Simulation summary

[GW (G0W0 from HSE06)] InAl3P2Sb2 (Cmm2, #35): calculated energy gap = 1.26 eV
[vdW-DF] Pb6ZnTe7 (I4/mmm, #139): calculated energy gap = 0.63 eV
[HSE06] ScAlN2 (P3m1, #156), under biaxial strain of -1% in the (11-20) plane: calculated energy gap = 4.50 eV
[HSE06] InCdBiBr5Cl (P1, #1): calculated energy gap = 3.47 eV
[HSE06] Zn5SSe4 (I-4m2, #119): calculated energy gap = 2.57 eV [observed: ZnS0.2Se0.8 (P63mc): band gap 2.84 eV (nanostructure, UV-vis absorption edge)]
[DSH] CsKNaAs (P-3m1, #164), using the CsKNaP cell parameters: calculated energy gap = 1.08 eV
[HSE03+SOC] ZrTiTe4 (P2/m, #10), ε_[001] = -2%, uniaxial: calculated energy gap = 0.00 eV
[r²SCAN] PdCu2 (C2/m, #12): calculated energy gap = 0.00 eV
[HSE06] NiWO4 (P2/c, #13) (remark: not the ground state): calculated energy gap = 3.61 eV [observed: optical gap 3.0 eV (from a Tauc plot that assumes an indirect gap, at room temperature, by optical absorption, on a platelet of compacted powder)]
[HSE12s] Ir2InGa (P4/mmm): calculated energy gap = 0.00 eV
[PBEsol] Hg4Se3S (Amm2), at 3 GPa: calculated energy gap = 0.00 eV
[r²SCAN] Al2Ga2Sb3As (P3m1, #156): calculated energy gap = 0.39 eV
[HLE16] Na3TaSSe3 (R3m, #160): calculated energy gap = 2.73 eV
[HSE06] WSiO4 (I41md, #109): calculated energy gap = 1.86 eV
[HSE06] Zr2AgAl (P4/mmm, #123), ε_[110] = +1%, uniaxial: calculated energy gap = 0.00 eV
[HISS] CdZn4SeTe4 (R3m, #160), under biaxial strain of -2.4% in the (10-10) plane: calculated energy gap = 1.56 eV
[HSE06] CrB-type NiB, strained +1.5% in shear between [010] and [100]: calculated energy gap = 0.00 eV [observed: unstrained NiB (Cmcm): band gap 0 eV (metallic, no gap)]
[HSE06] LuTl2InCl6 (R3): calculated energy gap = 4.45 eV
[HSE06] TlGeSbI6 (P312, #149): calculated energy gap = 2.23 eV
[HSE12s] Nb8AsP7 (Cmm2, #35), +1.6% biaxial strain in (010), no Poisson relaxation: calculated energy gap = 0.00 eV
[HSE06] InGaAl2N4 (R3m, #160), -3.6% biaxial strain in (0001), no Poisson relaxation: calculated energy gap = 2.15 eV
[rSCAN] Ti2N2O (I4/mmm, #139): calculated energy gap = 0.95 eV
[CAM-B3LYP] HgZn4SSe4 (R3m), +0.5% biaxial strain in the (10-10) plane: calculated energy gap = 3.58 eV
[HSE06] InB4NP4 (R3m, #160): calculated energy gap = 1.24 eV